rev-vdW-DF2 gives HfZrBr3Cl3 (space group P31m) (remark: doubtful) a mean density of states in a window of roughly ±0.4 eV centred on EF of 0.284 states/eV per atom.

GGA-PBE gives trigonal Li3 Na3 Sb2 (space group P3m1, #156) a calculated Eg (direct) of 0.903 eV.

GGA-PBEsol predicts that a sheet of As4SeS5 (remark: doubtful: it includes the strain energy of another functional's geometry) has a mixing enthalpy ΔH_mix with respect to As2Se3 and As2S3 in the same 2D structure of -7.332 meV/atom.

MACE-MPA-0 (machine-learned potential) gives orthorhombic B2 Co1 Fe1 Ni2 (space group Fmm2, #42) a polycrystalline shear modulus in the Voigt-Reuss-Hill approximation of 115.9 GPa and an aggregate Young's modulus Y (VRH) of 300.1 GPa.

rev-vdW-DF2 gives monoclinic Mo1 S2 Se2 W1 (space group Pm, #6) a V/N of 19.6 Å³ per atom.

HSE06@PBE gives an ultrathin sheet of 4H-cadmium iodide (space group P63mc, #186) (3 layers) a calculated electronic band gap of 3.10 eV. In the lab, bulk CdI2 (P63mc) shows a band gap of 3.47 eV (an indirect gap, at an unstated temperature, from the absorption edge).

r2SCAN meta-GGA predicts that a (010)-oriented surface of orthorhombic Ge1 O4 Sn1 (space group Cmmm, #65) (13.1 Å film) has an EA of 6.34 eV.

GGA-PBEsol predicts that iron substituting for indium (site 2 of 5) in monoclinic As3 In5 N2 (space group Cm, #8) (1 in 15) has a mean density of states in a window of roughly ±0.4 eV centred on EF of 0.244 states/eV per atom, a spin polarization near the Fermi level of -30.35 %, a cell spin magnetic moment of 4.159 μ_B and a largest local magnetic moment (spin contribution) of 3.143 μ_B.

DFT-LDA predicts that a (100)-oriented surface of tetragonal thallium gallium telluride (TlGaTe2) (space group I4/mcm, #140) (8.4 Å film) (remark: doubtful: it includes the strain energy of another functional's geometry) has a surface energy γ of 0.26 J m-2.

r2SCAN meta-GGA predicts that a (001)-oriented surface of rutile magnesium fluoride (space group P42/mnm, #136) (7.6 Å film) has a valence band maximum below the vacuum level of 8.21 eV.

PBE0@PBE gives a (111)-oriented surface of cubic magnesium phosphide (Mg3P2) (space group Pn-3m, #224) (13.9 Å film) a valence band maximum below the vacuum level of 5.00 eV.

PBE+D3(BJ) gives a neutral missing nitrogen atom (next to 1 Al and 3 Ga) in trigonal Al3 Ga1 N3 P1 (space group P3m1, #156) (32-atom cell) a mean density of states in a window of roughly ±0.4 eV centred on EF of 0.116 states/eV per atom.